Simulation summary

crystal; space group; case; lab value; theory; calculated bandgap [eV]
ordered In₀.₃₇₅Ga₀.₃₇₅Al₀.₂₅N; Cm, monoclinic; +3% (100) biaxial strain; -; GGA-PBE; 0.75
beta-beryllium oxide; -; +2% (001) biaxial strain; unstrained BeO (P63mc): band gap = 10.4 eV; PBEsol+D3; 6.83
NbC; P-6m2; on the lattice of WC; unstrained NbC (NaCl type, Fm-3m): band gap = 0 eV (a metal, no gap); GGA-PBE; 0.00
PdPtSi₂; P2₁/m, monoclinic; +2.4% [001] uniaxial strain; -; GGA-PBEsol; 0.00
PbSiCSn; Pmm2, orthorhombic; at the lattice parameters of GeSiCSn; -; PBE+SOC; 0.00
Hf₂InLiO₆; Pmm2, orthorhombic; -; -; GGA-PBEsol; 2.16
NaGaSi2O6; C2/c; +2.25% uniaxial strain along [100], other dimensions held; -; HSE06@PBE; 5.73
SrNa₂GeS₄; I4̄2m, tetragonal; -; SrNa2GeS4 (R3c): band gap = 3.8 eV (powder, optical absorption edge); HSE06@PBE; 3.64
Ga₃N₂As; I4̄m2, tetragonal; -; -; GGA-PBE; 0.00
iron(II) sulfide; P4/nmm, tetragonal; +1.6% (001) biaxial strain; FeS (P-62c): band gap = 0.1 eV (p-type); r²SCAN+rVV10; 0.00
iodine trifluoride; Cmc2₁, orthorhombic; -; -; HSE06@PBE; 3.22
Ti₂BiKO₆; P4/mmm, tetragonal; at 10 gigapascals; K0.5Bi0.5TiO3 (alloy, P4mm) at ambient pressure: optical gap = 3.01 eV (ceramic, direct-gap Tauc plot, UV-visible Tauc plot); GGA-PBE; 2.01
ReO3-type tungsten trioxide; -; -; WO3 (P21/c): band gap = 2.7 eV (indirect); GW (G₀W₀@PBE); 1.13
ZrTaS₄; P2/m, monoclinic; at the lattice parameters of TaPtS₄; -; PBE+D3(BJ); 0.00
ordered Ga₁.₅Al₀.₅O₃; R3, rhombohedral; -; Ga1.5Al0.5O3 (alloy, monoclinic beta, C2/m): band gap = 5.15 eV (film, XPS energy loss onset); HSE06@PBE; 5.07
Ga2GeSiO7; Cm; on the lattice of In2GeSiO7; -; DFT-LDA; 1.22